SiBiTe3 (P-31m, No. 162), 2D slab, 2-layer-thick film | TASK | theoretical E_g^dir: 2.033 eV; vs experimental value: bulk SiBiTe3 (R-3): band gap 0.25 eV (infrared absorption edge)
Sr2MgBi2 (100) surface (Cmc21, No. 36), film thickness 7.3 Å | HSE06 | theoretical E_g^dir: 0.471 eV
Mg2Zn2Se3Te (Cm, No. 8) | HSE06 | theoretical E_g^dir: 2.401 eV | direction-averaged hole mass m_h (harmonic mean): 0.386 m₀
CdGaSbTe (R3m), (11-20) surface, 8.8 Å film | TASK | theoretical E_g^dir: 1.966 eV